Simulation summary

Crystal  Symmetry  System  Theory  Remark  Result  observed
NbW3Se4Te4  P3m1, trigonal  Mo atom occupying a W lattice site (site 2 of 3), substituted fraction x = 1/9  HSE06  -  density of states within about 0.4 eV of the Fermi level 0.201 states/eV per atom  -
VW3N4  Imm2, orthorhombic  -  OFR2  -  density of states within about 0.2 eV of the Fermi level 0.512 states/eV per atom  -
TaRu2In  P4/mmm  Ge substituting for In, 1 in 8  HSE06  doubtful: the moment doesn't fit the electron count, so bands are partly filled on this k-mesh  calculated gap between filled and empty levels 0.000 eV; net spin moment of the cell 1.5 μB; largest spin moment on one atom 0.142 μB  -
HfZrCN  P3m1  Cl substituting for N (site 1 of 3), 1 in 9  r2SCAN  doubtful  substitution energy 3.75 eV  -
CaRhN  P4/mmm  (110) surface, 12.6 Å film  HSE06  doubtful: it includes the strain energy of another functional's geometry  surface energy 0.77 J/m²  -
6R-TaS2  R3m  F substituting for S (site 4 of 4), 1 in 16  r²SCAN+D3(BJ)  -  substitution energy -1.70 eV  -
barium titanate (BaTiO3)  C2/m, monoclinic  (001) surface, thickness t = 6.0 Å  r²SCAN+D3(BJ)-ATM  -  calculated smallest direct gap 4.188 eV  bulk BaTiO3 (tetragonal, P4mm): smallest direct gap = 3.13 eV (single crystal, 298 K, from k^2 extrapolation, optical absorption edge)
CuGeAsS  R3m, rhombohedral  (11-20) surface, thickness t = 5.7 Å  r2SCAN  -  surface energy 0.65 J/m²  -
gallium(II) sulfide (GaS)  C2/m, monoclinic  -  rev-vdW-DF2  -  volume 21.8 Å³ per atom  GaS (P63/mmc): volume = 21.57 Å³/atom (diffraction)
Mn3FeB2C2  Pm  -  r2SCAN  -  mean distance from B to its 2 nearest neighbours 1.634 Å; mean distance from C to its 2 nearest neighbours 1.634 Å  -
IrAgBi2O8  P2/m, monoclinic  -  r2SCAN  -  density of states within about 0.4 eV of the Fermi level 0.444 states/eV per atom  -
CuBS2  I-42d  Mn substituting for Cu, 1 in 8  PBEsol  -  substitution energy 1.17 eV  -
CuGeNO  Pmc21, orthorhombic  (010) surface, thickness t = 13.5 Å  r2SCAN  -  ionization potential 5.64 eV  -
LaPTe  Pnma, orthorhombic  -  SevenNet-l3i5 (machine-learned potential)  -  bulk modulus 54 GPa  -
Sc3RhGa3Si2  P-62m  (10-10) surface, 22.6 Å film  HSE06  -  density of states within about 0.2 eV of the Fermi level 0.254 states/eV per atom  -
Fe5B2Ga  I4/mcm  -  r2SCAN  -  formation energy -0.16 eV per atom  -
Hf2Zr3N4  P-3m1, trigonal  -  PBEsol  -  density of states within about 0.4 eV of the Fermi level 0.471 states/eV per atom  -
SrCaPt2SiGe5  Amm2, orthorhombic  -  r2SCAN  -  density of states within about 0.4 eV of the Fermi level 0.307 states/eV per atom; energy of mixing from Sr2Pt2SiGe5 and Ca2Pt2SiGe5 in the Amm2 structure 0.575 meV/atom  -
FeSeS  P213, cubic  neutral Se vacancy, 24 atoms per supercell, pure elements as reference  r2SCAN  -  formation energy 3.13 eV  -
HfTi2O6  P1, triclinic  neutral O vacancy (site 1 of 6), periodic cell with 36 atoms  PBEsol0  -  calculated widest gap near the Fermi level 2.749 eV; calculated gap between filled and empty levels 2.454 eV; net spin moment of the cell 2 μB; largest spin moment on one atom 0.676 μB  -
BaAu3Ge  P4/nmm, tetragonal  -  r2SCAN  -  density of states within about 0.4 eV of the Fermi level 0.361 states/eV per atom  -
LaHfSbO6  P312, trigonal  (11-20) surface, thickness t = 8.1 Å  HSEsol  -  calculated band gap 4.16 eV  -
BaCa2Zn2Ga2  R-3m, rhombohedral  -  PBEsol  -  density of states within about 0.2 eV of the Fermi level 0.483 states/eV per atom; shear modulus (Hill average) 21.84 GPa; Young's modulus (Hill average) 54.05 GPa; elastic constant C11 81.68 GPa; elastic constant C12 22.85 GPa; elastic constant C13 23.09 GPa  -
SrNbNO2  Ima2, orthorhombic  Ge atom occupying a N lattice site, substituted fraction x = 1/6  r²SCAN+D3(BJ)  -  substitution energy 5.74 eV  -
In8P3As2Sb3  Cm  -  HSE06  -  calculated gap between filled and empty levels 0.023 eV  -
ScBiO3  Pnma, orthorhombic  (100) surface, thickness t = 8.8 Å  r²SCAN+D3(BJ)-ATM  -  ionization potential 5.69 eV  -
HfCrN  P4/nmm  (100) surface, 6.2 Å film  r2SCAN  doubtful  work function 3.79 eV  -
HfV6Sn6  P6/mmm, hexagonal  (10-11) surface, thickness t = 12.4 Å  HSE06  -  density of states within about 0.2 eV of the Fermi level 0.336 states/eV per atom  -
CaAu6Zn6  P6/mmm  -  HSE06  -  density of states within about 0.4 eV of the Fermi level 0.290 states/eV per atom  -
Sr4CaCdPNBi2  P4mm, tetragonal  -  PBEsol  -  shear modulus (Hill average) 26.45 GPa; Young's modulus (Hill average) 65.53 GPa; highest zone-centre vibration of the computed cell 562.5 cm⁻¹; Poisson's ratio (Hill average) 0.239; longitudinal speed of sound in a polycrystal 3.765 km/s; transverse speed of sound in a polycrystal 2.206 km/s  -
Hf2TiGa2  P4/mbm, tetragonal  -  PET-OMat-S (machine-learned potential)  -  shear modulus (Hill average) 66.20 GPa; Young's modulus (Hill average) 167.2 GPa; elastic constant C11 194.0 GPa; elastic constant C12 61.15 GPa; elastic constant C13 97.64 GPa; elastic constant C33 158.1 GPa  -
LuInI6  C2  sheet, 2 layers  r²SCAN+D3(BJ)  -  calculated smallest direct gap 2.132 eV  -